## ordered Zn₀.₁₂₅Cd₀.₈₇₅Te (P3m1, #156)
bond-order (force field) results
average volume per atom: 33.2 Å³/atom

## SnO2 (P3221), (0001) surface, 6.4 Å film
r²SCAN results
ionization potential (IP): 8.43 eV
lab value: SnO2 (P42/mnm): ionisation energy 7.9 eV

## tantalum diarsenide(100) surface (C2/m, #12), 8.1 Å thick layer
LDA (VWN) results
calculated band gap: 0.00 eV

## ordered GaP₀.₅As₀.₅(112̄0) surface (P3m1, #156), 3.9 Å thick layer
GGA-PBEsol results
calculated band gap: 1.82 eV
lab value: bulk GaP0.5As0.5 (alloy, F-43m): band gap 2.0 eV (300 K)

## GaAlO₃ (R32, #155), neutral Ga vacancy (VGa), cell size N_atoms = 40
r²SCAN+D4 results
total magnetic moment per cell: 3 μB
highest spin magnetic moment among all atomic sites: 0.538 μB

## VNbSe₄ (P2/m, #10), 2D sheet, 2-layer
vdW-DF-cx results
magnetic moment: 0.19 μB per atom

## HfSnO₄ (Cmmm, #65), Al dopant on a Sn site (AlSn), +1.6% biaxial strain in the (100) plane ({110} in the parent tetragonal cell), 1/4 doping
GGA-PBE results
remark: doubtful
total magnetic moment per cell: 0.183 μB
highest spin magnetic moment among all atomic sites: 0.017 μB

## zinc aluminum selenide (I4̄, #82)
r²SCAN results
electron effective mass m*: 0.22 m_e

## Bi₂FeAlO₆ (R3, #146)
GGA-PBE results
remark: not the ground state
highest spin magnetic moment among all atomic sites: 4.133 μB

## C14 Laves phase NbFe₂(101̄0) surface (P6₃/mmc, #194), 4.1 Å thick layer
GGA-PBEsol results
E_surf: 3.17 J/m^2

## Co3PdSi4 (R3)
SevenNet-l3i5 (machine-learned potential) results
G_VRH: 50.84 GPa
E_Hill: 141.4 GPa
elastic modulus C11: 295.5 GPa
elastic modulus C12: 175.6 GPa
elastic modulus C13: 180.0 GPa
elastic modulus C33: 284.6 GPa

## Ge₂NBr (Pmn2₁, #31)
r²SCAN+rVV10 results
calculated smallest valence-to-conduction band gap at the same k-point: 1.216 eV

## ordered In₀.₂₅Ga₀.₇₅Sb (P4̄3m, #215)
PET-OMat-S (machine-learned potential) results
formation energy from the elements: -0.12 eV atom⁻¹

## PdNi (R-3m), Co substituting for Ni, 1 in 16
PET-OMat-S (machine-learned potential) results
substitutional energy: 0.05 eV

## Y3NbO7 (Cmcm)
GGA-PBE results
remark: doubtful: it includes the strain energy of another functional's geometry
formation energy from the elements: -3.34 eV atom⁻¹

## ordered Mg₀.₂₅Cd₀.₂₅Zn₀.₅O (Pm, #6)
GGA-PBEsol results
formation energy from the elements: -1.66 eV atom⁻¹

## Ga3Al2N5 (Cm), Si substituting for Al (site 1 of 2), 1 in 6
GGA-PBEsol results
calculated maximum bandgap in the neighbourhood of the Fermi energy: 2.514 eV
calculated energy of the lowest unoccupied state relative to the highest occupied state: 0.000 eV
lab value: Al0.4Ga0.6N (alloy, wurtzite, P63mc): band gap 4.22 eV (film, 295 K, optical transmission)

## RbNiCl3 (P63/mmc), Cu substituting for Ni, 1 in 6
GGA-PBEsol results
lattice parameter along the a axis: 6.876 angstrom
cell parameter along the c axis: 5.832 angstrom
average distance from the impurity site to the 6 nearest atoms: 2.423 angstrom
relative change in volume per atom: 0.460 %

## InGaSe2, sheet
MACE-MPA-0 (machine-learned potential) results
formation energy from the elements: -0.57 eV atom⁻¹

## MgFeClBr₃, 2D sheet
r²SCAN results
magnetic moment: 0.67 μB per atom

## bcc barium, substitutional Cs dopant (CsBa), substitution level 1/32
GGA-PBEsol results
DOS within ~0.4 eV of E_F: 1.414 states/eV per atom

## GaAlN2 (Pmn21), (100) surface, 7.9 Å film
LDA results
remark: doubtful: it includes the strain energy of another functional's geometry
E_surf: 2.28 J/m^2

## Cu3Zn (R-3m), (11-20) surface, 6.4 Å film
GGA-PBE results
electron work function: 4.39 eV

## NbWSi₄ (C2/m, #12)
GGA-PBEsol results
lattice parameter along the a axis: 8.614 angstrom
lattice parameter b: 3.228 angstrom
cell parameter along the c axis: 6.465 angstrom
volumetric mass density: 7.751 g cm⁻³
mean nearest-neighbor separation: 2.631 angstrom
conventional unit cell angle β: 111.9 °